compound	symmetry	system	experiment	theory	remark	result
GaTe	-	sheet, on the lattice of GaSe	-	r2SCAN	-	ionization potential (IP) 4.67 eV
W4S3Te5	Pm	-	-	r2SCAN+D3(BJ)	-	minimum distance from W to its nearest neighbors 2.395 Å; maximum distance from W to its first-shell neighbors 2.833 Å
rhombohedral indium monophosphide (InP)	R-3m	-	InP (F-43m): bulk modulus 71 GPa (from measured elastic constants)	GFN1-xTB (tight binding)	-	bulk modulus B0 50 GPa
MgGeO2	P3m1	-	-	PBEsol	-	effective mass of electrons 0.83 m0
monoclinic Ag3AuCu2Sn2	Pm	-	-	PET-MAD-S 1.6 (machine-learned potential)	-	V/N 17.5 Å3/atom
orthorhombic trisodium antimonide (Na3Sb)	Pmm2	on the lattice of Ag3Sb	-	PBEsol+D3(BJ)	doubtful	average DOS within approximately ±0.2 eV of the Fermi level 0.257 states/eV per atom
orthorhombic RbFeNb2O7	Pmc2_1	-	-	PBE+U	-	lattice parameter a 11.07 Å; unit cell dimension b 5.169 Å; length of lattice vector c 5.359 Å
monoclinic CoAgCu2	C2/m	-	-	LDA	-	average DOS within approximately ±0.2 eV of the Fermi level 0.975 states/eV per atom; mean Fermi velocity ⟨vF⟩ 2.763 10⁵ m/s; spin polarization ratio near the Fermi energy -64.11 %; maximum site-projected spin moment 1.524 Bohr magnetons
trigonal Zr10AlSi6Sn	P-31m	-	-	SevenNet-l3i5 (machine-learned potential)	-	min. optical phonon freq. at Γ (imag. as negative) 85.92 cm⁻¹
Ca2SnPBr3	P4/mmm	-0.75% uniaxial strain along [100]	-	SevenNet-l3i5 (machine-learned potential)	-	strain energy 0.364 meV atom⁻¹; uniaxial tensile stress (negative in compression) -0.534 GPa
trigonal Re4S3Se2Te3	P3m1	-	-	LDA (VWN)	-	calculated electronic band gap 0.00 eV
trigonal Cd5HgS3Te3	P3m1	+1% biaxial strain in the (11-20) plane	-	PBE	-	V/N 31.4 Å3/atom
trigonal Cr3RuCN3	P3m1	-	-	PBE	doubtful: it includes the strain energy of another functional's geometry	formation enthalpy -0.16 eV per atom
hexagonal tripotassium phosphide (K3P)	P6_3/mmc	+5.4% shear strain between [1-100] and [0001]	-	PBEsol	-	calculated minimum direct band gap 0.277 eV
HfSnO4	Cmmm	+2.4% uniaxial strain along [100], other dimensions held	-	PBEsol	-	min. optical phonon freq. at Γ (imag. as negative) 114.4 cm⁻¹
trigonal LiIn2	P-3m1	-	-	PBE+D3(BJ)	-	formation enthalpy -0.17 eV per atom